Simulation summary

With r2SCAN+D3, we obtain for A15 V3Ga [Pm-3n] a mean atomic volume of 13.6 A^3/atom.
When K (Im-3m) is measured, the shear modulus is 1.3 GPa (bcc), the Young's modulus is 3.53 GPa (bcc, 90 K), the Poisson's ratio is 0.35 (bcc), the C11 is 3.7 GPa (cubic, single crystal, 295 K) and the C12 is 3.153 GPa (single crystal). Calculations on bcc K with RPBE yield a G_iso of 1.12 GPa, a tensile modulus (isotropic) of 2.99 GPa, an isotropic Poisson's ratio of 0.342, an elastic modulus C11 of 3.6 GPa, an elastic modulus C12 of 2.9 GPa and an elastic modulus C13 of 2.9 GPa.
Measurements on OsSb2 (Pnnm) find a band gap of 0.2 eV. With HISS, we obtain for OsSb2 [Pnnm] (on the r2SCAN structure) a calculated energy gap of 1.09 eV.
When Ag2SO4 (Fddd) is measured, the formation enthalpy is -1.06 eV/atom (298.15 K, evaluated thermochemical table). With PBEsol, we obtain for orthorhombic Ag2SO4 [Fddd] a formation energy per atom of -0.88 eV per atom.
Experimentally, CuSO4 (Pnma) has an ordered moment of 0.83 μB (for Cu, 4.2 K). Calculations on chalcocyanite (CuSO4) with PBE+D3 yield a Cu spin moment of 0.58 μB.
Experiment gives LuRh2 (Fd-3m) a volume of 17.04 Å³/atom (diffraction). Calculations on LuRh2 Laves phase with HSEsol yield a mean atomic volume of 16.5 A^3/atom.
Experiment gives Fe3Pt (Pm-3m) a saturation moment per atom of 2.15 μB. With OFR2, we obtain for L12-ordered Fe3Pt a magnetization M of 2.15 μB/atom.
With PBE, we obtain for La4Cu6MnS10 [P-1, no. 2] a calculated energy gap of 1.05 eV.
In experiments on InP (F-43m), the zone-centre LO phonon is 43.9 meV (from replica of bound-exciton line, photoluminescence phonon replica). Calculations on zinc-blende InP [F-43m] with r2SCANh yield a highest zone-centre mode frequency (LO/TO splitting included) of 345 cm⁻¹ and a wavenumber of the LO mode at the zone centre of 345 cm⁻¹.
Experimentally, WB2 (P63/mmc) has a bulk modulus of 349 GPa (powder, ultrasonic). Calculations on ω-WB2 with LDA yield a K_0 of 351 GPa.
Calculations on 1T-VCl2 with r2SCAN yield a V spin moment of 2.45 μB.
In the lab, AgInTe2 (I-42d) shows a band gap of 0.95 eV (chalcopyrite, thermal gap at 0 K). Calculations on AgInTe2 [I-42d, no. 122] (at the r2SCAN+rVV10 geometry) with HSE06 with spin-orbit coupling yield a calculated energy gap of 0.75 eV.
Calculations on KInS2 [C2/c, no. 15] with PBE yield a formation energy per atom of -0.96 eV per atom.
With vdW-DF2, we obtain for Ca3Cr2Si3O12 [Ia-3d, no. 230] (remark: in its own antiferromagnetic order) a magnetization M of 0.00 μB/atom.
Calculations on CdCl2-type MnCl2 with r2SCAN+rVV10 yield a mean atomic volume of 22.5 A^3/atom.
Calculations on EuAuSb [P63/mmc] with LAK yield a formation energy per atom of -0.89 eV per atom.